Calculated properties

formula; space group; system; method; remark; atomic volume [Å³ per atom]; experimental value
iridium palladium silicide (IrPdSi2); Pmn21; +3% isotropic strain within the (001) plane; DFT-PBEsol; -; 15; -
Pb2SiSe4; P21/c; -0.75% isotropic strain within the (001) plane; PET-OMAD-S (machine-learned potential); -; 28; unstrained Pb2SiSe4 (P21/c): volume = 27.97 Å³/atom (diffraction)
Li2TaNbP2I2; P-6m2; -; SevenNet-0 (machine-learned potential); -; 20; -
strontium tin oxide (SrSnO3); Imma; -; rigid-ion Morse (force field); -; 13; SrSnO3 (Pnma): volume = 13.13 Å³/atom (diffraction)
vanadium molybdenum nitride (VMoN2); P-3m1; +1.5% isotropic strain within the (0001) plane; DFT-PBEsol; -; 9; -
Ag3AsS3; R3c; -1.5% uniaxial strain along [0001]; SevenNet-l3i5 (machine-learned potential); doubtful: it relaxed to a cell whose proportions differ from the given one's by over 8%; 23; unstrained Ag3AsS3 (R3c): volume = 20.98 Å³/atom (diffraction)
NbMoCo6 intermetallic; P-6m2; pressure: 2.5 GPa; PET-OMat-S (machine-learned potential); -; 12; -
Ni3Ga2Sn2 intermetallic; Cm; +1% uniaxial strain parallel to [100]; DFT (LDA); -; 15; -
ZrSiC2; Cm; -; DFT-PBEsol; -; 13; -
Hf4Cr2CN; P-3m1; -; DFT-PBE; -; 16; -
LiHgSn intermetallic; P63/mmc; -; MACE-MPA-0 (machine-learned potential); -; 23; -
SnZr5N8; F-43m; -; PET-OMat-S (machine-learned potential); -; 14; -
TiCrCo4 intermetallic; F-43m; -2.25% isotropic strain within the (001) plane; DFT-PBE; -; 12; -
HfSSe; P3m1; -; PBE+D3(BJ); -; 23; -
NaTiNBr; R3m; -; CHGNet 0.3.0 (machine-learned potential); -; 16; -
ordered Ge0.5Si5.5C; R3m; -2.4% isotropic strain within the (0001) plane; DFT-PBEsol; -; 17; -